DFT results

BaAl2Ge2 (I4/mmm), (101) surface, 8.1 Å film; EV93; electronic density of states near the Fermi level (within about 0.2 eV): 0.368 states/eV per atom
As4Ca5P4 (C2/m, No. 12), (010) slab, 6.0 Å thick film; r2SCAN+D3(BJ); E_surf: 0.84 J/m^2
naquite (FeSi); N12; calculated Eg: 0.17 eV; vs experiment: band gap = 0.06 eV (cubic, single crystal, electrical resistivity)
N2Ti3Zn (P6_3/mmc, No. 194), neutral Zn vacancy (V_Zn), cell size N_atoms = 48; HSE06; electronic density of states near the Fermi level (within about 0.4 eV): 0.405 states/eV per atom
O6SnV2 (Cm, No. 8); PBEsol (remark: doubtful: the cell and its end members may not have kept one structure); energy relative to the composition-weighted average of SnO2 and VO2 in their C2/m forms: 74.81 meV atom⁻¹
AsBa2GaPd6 (R-3m, No. 166), neutral Ga self-interstitial (Ga_i), pure-element reservoirs, 30-atom supercell; PET-OMAD-S (machine-learned potential); formation enthalpy: -0.10 eV
SnGeSi3 (R-3m), Mg substituting for Sn, 1 in 6; PBEsol (remark: doubtful: it relaxed to a cell whose proportions differ from the given one's by over 8%); ΔE_sub: 1.17 eV
Cu2S4SiSr (I-42m, No. 121); PET-OMat-S (machine-learned potential); K0: 57 GPa